Computed values

Task: estimate the MACE-MPA-0 (machine-learned potential) result for BeZnS2 [#187].
Answer: shear modulus (VRH average) 29.09 GPa, Young's modulus (Voigt–Reuss–Hill average) 76.70 GPa, elastic constant C11 164.5 GPa, elastic constant C12 103.0 GPa, elastic constant C13 49.31 GPa and elastic constant C33 53.67 GPa

Q: What does PET-OMAD-S (machine-learned potential) give for RhHgPb4 [#97]?
A: The shear modulus (VRH average) is 15.55 GPa, the Young's modulus (Voigt–Reuss–Hill average) is 43.28 GPa, the elastic constant C11 is 86.94 GPa, the elastic constant C12 is 55.76 GPa, the elastic constant C13 is 52.36 GPa and the elastic constant C33 is 106.0 GPa.

Task: estimate the MACE-MPA-0 (machine-learned potential) result for V2WTi2C5 [R-3m].
Answer: shear modulus (VRH average) 185.9 GPa, Young's modulus (Voigt–Reuss–Hill average) 467.9 GPa, elastic constant C11 576.3 GPa, elastic constant C12 192.2 GPa, elastic constant C13 225.8 GPa and elastic constant C33 473.2 GPa

Task: estimate the GGA-PBEsol result for cubic BaPbO3.
Answer: shear modulus (VRH average) 65.93 GPa, Young's modulus (Voigt–Reuss–Hill average) 165.7 GPa, elastic constant C11 228.6 GPa, elastic constant C12 55.80 GPa, elastic constant C44 54.96 GPa and polycrystalline Poisson's ratio ν (Hill average) 0.257

Task: estimate the MACE-MPA-0 (machine-learned potential) result for VTiSi2 [#11].
Answer: shear modulus (VRH average) 95.61 GPa and Young's modulus (Voigt–Reuss–Hill average) 236.4 GPa

Task: estimate the PET-OMAD-S (machine-learned potential) result for hexagonal WO3 [P6/mmm].
Answer: shear modulus (VRH average) 111.2 GPa, Young's modulus (Voigt–Reuss–Hill average) 275.7 GPa and relative energy vs. the Pm-3m polymorph 3.35 meV atom⁻¹

Q: What does PET-OMat-S+D3(BJ) (machine-learned potential) give for Bi4Sb2Te9 [#12]?
A: The shear modulus (VRH average) is 16.37 GPa and the Young's modulus (Voigt–Reuss–Hill average) is 42.77 GPa.

Task: estimate the MACE-MPA-0 (machine-learned potential) result for Bi2FeInO6 [R3].
Answer: shear modulus (VRH average) 37.44 GPa, Young's modulus (Voigt–Reuss–Hill average) 99.23 GPa, elastic constant C11 178.8 GPa, elastic constant C12 107.1 GPa, elastic constant C13 47.52 GPa and elastic constant C33 125.5 GPa

Q: What does GGA-PBEsol give for ScAlN2 [#156] (at the lattice parameters of InAlN2)?
A: The shear modulus (VRH average) is 67.37 GPa, the Young's modulus (Voigt–Reuss–Hill average) is 173.8 GPa, the elastic constant C11 is 247.8 GPa, the elastic constant C12 is 88.26 GPa and the elastic constant C13 is 85.56 GPa.

Task: estimate the PET-MAD-S 1.6 (machine-learned potential) result for CSi5N8 [#82].
Answer: shear modulus (VRH average) 175.3 GPa, Young's modulus (Voigt–Reuss–Hill average) 435.1 GPa, elastic constant C11 419.3 GPa, elastic constant C12 221.3 GPa, elastic constant C13 199.8 GPa and elastic constant C33 438.5 GPa

Q: What does Stillinger-Weber (force field) give for Hg2SeTe [#156]?
A: The shear modulus (VRH average) is 16.06 GPa, the Young's modulus (Voigt–Reuss–Hill average) is 43.20 GPa, the elastic constant C11 is 68.78 GPa, the elastic constant C12 is 36.82 GPa, the elastic constant C13 is 33.33 GPa and the elastic constant C33 is 72.72 GPa.

Task: estimate the GFN1-xTB (tight binding) result for Al3P2As [#156].
Answer: shear modulus (VRH average) 34.43 GPa, Young's modulus (Voigt–Reuss–Hill average) 88.65 GPa, elastic constant C11 123.4 GPa, elastic constant C12 46.51 GPa, elastic constant C13 38.39 GPa and elastic constant C33 131.3 GPa

Task: estimate the MACE-MPA-0 (machine-learned potential) result for LiAgPtSn [#216].
Answer: shear modulus (VRH average) 17.74 GPa, Young's modulus (Voigt–Reuss–Hill average) 49.89 GPa, elastic constant C11 92.79 GPa, elastic constant C12 86.82 GPa, elastic constant C44 45.81 GPa and polycrystalline Poisson's ratio ν (Hill average) 0.406

Q: What does MACE-MPA-0 (machine-learned potential) give for RuNi3Si8 [#123]?
A: The shear modulus (VRH average) is 40.77 GPa, the Young's modulus (Voigt–Reuss–Hill average) is 113.1 GPa, the elastic constant C11 is 216.7 GPa, the elastic constant C12 is 126.0 GPa, the elastic constant C13 is 154.1 GPa and the elastic constant C33 is 207.2 GPa.

Q: What does PET-OMat-S (machine-learned potential) give for MnFePdPt [#25] (remark: not the ground state)?
A: The shear modulus (VRH average) is 70.46 GPa, the Young's modulus (Voigt–Reuss–Hill average) is 183.8 GPa, the polycrystalline Poisson's ratio ν (Hill average) is 0.305, the longitudinal wave velocity of the polycrystalline aggregate is 4.595 km/s, the polycrystalline transverse sound velocity is 2.436 km/s and the θD from elastic constants is 333.1 K.

Q: What does PBE+D3(BJ) give for CuAsPCl [#156]?
A: The shear modulus (VRH average) is 18.42 GPa, the Young's modulus (Voigt–Reuss–Hill average) is 49.14 GPa, the elastic constant C11 is 99.18 GPa, the elastic constant C12 is 37.14 GPa and the elastic constant C13 is 32.65 GPa.

Experimentally, C (diamond, Fd-3m) has a shear modulus of 535.7 GPa (298 K, isotropic average) and a Young's modulus of 1000 GPa.
Q: What does GGA-PBEsol give for hexagonal diamond (C)?
A: The shear modulus (VRH average) is 535.5 GPa, the Young's modulus (Voigt–Reuss–Hill average) is 1153 GPa, the elastic constant C11 is 1224 GPa, the elastic constant C12 is 109.3 GPa and the elastic constant C13 is 19.24 GPa.

Q: What does r²SCAN give for AlSc2N3 [#139]?
A: The shear modulus (VRH average) is 169.8 GPa, the Young's modulus (Voigt–Reuss–Hill average) is 404.6 GPa, the elastic constant C11 is 452.6 GPa, the elastic constant C12 is 57.83 GPa and the elastic constant C13 is 133.7 GPa.

Q: What does MACE-MPA-0 (machine-learned potential) give for PtIrGeSi [#31]?
A: The shear modulus (VRH average) is 73.03 GPa and the Young's modulus (Voigt–Reuss–Hill average) is 194.4 GPa.

Q: What does PET-OMat-S+D3(BJ) (machine-learned potential) give for Na2SbNO6 [#155]?
A: The shear modulus (VRH average) is 10.07 GPa, the Young's modulus (Voigt–Reuss–Hill average) is 26.63 GPa, the elastic constant C11 is 52.19 GPa, the elastic constant C12 is 18.60 GPa, the elastic constant C13 is 13.41 GPa and the elastic constant C33 is 35.23 GPa.

Q: What does MACE-MPA-0 (machine-learned potential) give for Ta2MoN3 [#143]?
A: The shear modulus (VRH average) is 68.54 GPa, the Young's modulus (Voigt–Reuss–Hill average) is 188.2 GPa, the elastic constant C11 is 373.7 GPa, the elastic constant C12 is 272.1 GPa, the elastic constant C13 is 167.3 GPa and the elastic constant C33 is 306.5 GPa.

Task: estimate the PET-OMat-S (machine-learned potential) result for InGaAlSb3 [#156].
Answer: shear modulus (VRH average) 22.39 GPa, Young's modulus (Voigt–Reuss–Hill average) 57.05 GPa, elastic constant C11 74.60 GPa, elastic constant C12 27.17 GPa, elastic constant C13 22.78 GPa and elastic constant C33 84.05 GPa

Task: estimate the PET-MAD-S 1.6 (machine-learned potential) result for WPtS2Te2 [#8].
Answer: shear modulus (VRH average) 23.24 GPa and Young's modulus (Voigt–Reuss–Hill average) 60.56 GPa

Q: What does MACE-MPA-0 (machine-learned potential) give for FeNi2Te4 [#227]?
A: The shear modulus (VRH average) is 39.52 GPa, the Young's modulus (Voigt–Reuss–Hill average) is 95.57 GPa, the elastic constant C11 is 116.6 GPa, the elastic constant C12 is 23.81 GPa and the elastic constant C44 is 35.51 GPa.

Q: What does SevenNet-0 (machine-learned potential) give for Sr2Mn2ZnSn3 [#107]?
A: The shear modulus (VRH average) is 15.00 GPa, the Young's modulus (Voigt–Reuss–Hill average) is 38.06 GPa, the elastic constant C11 is 50.08 GPa, the elastic constant C12 is 21.01 GPa, the elastic constant C13 is 17.36 GPa and the elastic constant C33 is 38.34 GPa.

Q: What does PET-OMat-S (machine-learned potential) give for AgCuNiSn [#25]?
A: The shear modulus (VRH average) is 22.30 GPa, the Young's modulus (Voigt–Reuss–Hill average) is 62.62 GPa, the polycrystalline Poisson's ratio ν (Hill average) is 0.404, the longitudinal wave velocity of the polycrystalline aggregate is 3.846 km/s, the polycrystalline transverse sound velocity is 1.544 km/s and the θD from elastic constants is 208.9 K.

Task: estimate the PET-OMAD-S (machine-learned potential) result for MgZrH6 [#166].
Answer: shear modulus (VRH average) 58.77 GPa, Young's modulus (Voigt–Reuss–Hill average) 146.2 GPa, elastic constant C11 205.6 GPa, elastic constant C12 73.23 GPa, elastic constant C13 44.14 GPa and elastic constant C33 143.4 GPa

Q: What does PET-OMat-S (machine-learned potential) give for HfNiSi2 [#31]?
A: The shear modulus (VRH average) is 55.03 GPa and the Young's modulus (Voigt–Reuss–Hill average) is 146.6 GPa.

Task: estimate the DFT-LDA result for ZrSSe [#156].
Answer: shear modulus (VRH average) 27.34 GPa, Young's modulus (Voigt–Reuss–Hill average) 66.48 GPa, elastic constant C11 128.2 GPa, elastic constant C12 26.75 GPa and elastic constant C13 9.12 GPa

Task: estimate the GFN1-xTB (tight binding) result for Sn3GeSi6 [#160].
Answer: shear modulus (VRH average) 28.46 GPa, Young's modulus (Voigt–Reuss–Hill average) 75.02 GPa, elastic constant C11 107.0 GPa, elastic constant C12 48.89 GPa, elastic constant C13 43.61 GPa and elastic constant C33 135.0 GPa

Task: estimate the PET-OMat-S (machine-learned potential) result for Mn2Co2N [#65].
Answer: shear modulus (VRH average) 89.02 GPa, Young's modulus (Voigt–Reuss–Hill average) 226.4 GPa, polycrystalline Poisson's ratio ν (Hill average) 0.272, longitudinal wave velocity of the polycrystalline aggregate 6.015 km/s, polycrystalline transverse sound velocity 3.367 km/s and θD from elastic constants 514.1 K

As measured, InAs (F-43m) has a shear modulus of 29.5 GPa (isotropic average of measured elastic constants) and a Young's modulus of 76 GPa (polycrystal).
Q: What does GGA-PBE give for wurtzite InAs [#186] (remark: doubtful)?
A: The shear modulus (VRH average) is 23.71 GPa, the Young's modulus (Voigt–Reuss–Hill average) is 61.15 GPa, the elastic constant C11 is 82.48 GPa, the elastic constant C12 is 36.64 GPa, the elastic constant C13 is 25.13 GPa and the elastic constant C33 is 97.42 GPa.